- Fe3N4 (iron nitride) (space group #227): DFT (r2SCAN) calculated VBM–CBM gap 0.00 eV
- Hf2CN (space group #123): PET-MAD-S 1.6 (machine-learned potential) cell volume per atom 12.1 Å^3/atom
- GaP (space group R-3m): DFT-PBE cell volume per atom 21.4 Å^3/atom [expt.: GaP (F-43m): volume 20.24 Å³/atom (diffraction)]
- BiGaO3 (bismuth gallium oxide) (space group #167): DFT-PBEsol ΔE_f -1.57 eV per atom
- LiNi3Cu3Sn intermetallic (space group #38), under biaxial strain of -2.4% in the (100) plane: SevenNet-0 (machine-learned potential) cell volume per atom 12.1 Å^3/atom
- Ru5CuAl6 intermetallic (space group #65): PW91 (remark: doubtful: it includes the strain energy of another functional's geometry) ΔE_f -0.62 eV per atom
- Pb3HfTi2O9 (lead hafnium titanium oxide) (space group #65): PBE+U (remark: doubtful) directionally averaged hole effective mass (harmonic mean) 0.456 mₑ
- TiRuO4 (titanium ruthenium oxide) (space group #113): DFT (LDA) DOS within ~0.4 eV of E_F 0.530 states/eV per atom
- C36 NbCo2 (space group #194), under an applied pressure of 10 GPa: PET-OMat-S (machine-learned potential) cell volume per atom 12.1 Å^3/atom [expt.: NbCo2 (Fd-3m) at ambient pressure: volume 12.95 Å³/atom (diffraction)]
- MnFe2Ni9 intermetallic (space group #164), under biaxial strain of +1.5% in the (0001) plane: SevenNet-l3i5 (machine-learned potential) elastic strain energy 5.693 meV/atom, avg. in-plane stress (+ = tension) 5.317 GPa
- Si2N2O (space group Cmc21), +2.4% biaxial strain in the (001) plane: DFT-PBEsol calculated VBM–CBM gap 4.60 eV
- RuCo2NiSi8 (ruthenium cobalt nickel silicide) (space group #8), [010], [001] shear strain component = +1.5%: MACE-MPA-0 (machine-learned potential) elastic strain energy 0.513 meV/atom, stress in shear 0.806 GPa
- PtNiGeSi (space group #6), under biaxial strain of +3% in the (100) plane: DFT-PBE cell volume per atom 15.1 Å^3/atom
- ScInGa2S6 (scandium indium gallium sulfide) (space group #164): DFT-PBEsol cell volume per atom 20.8 Å^3/atom
- PtPd2Ni (space group Pmm2): DFT-PBE total magnetic moment per atom 0.42 Bohr magnetons per atom
- PdNiGeSi (space group #6): DFT-PBEsol ΔE_f -0.51 eV per atom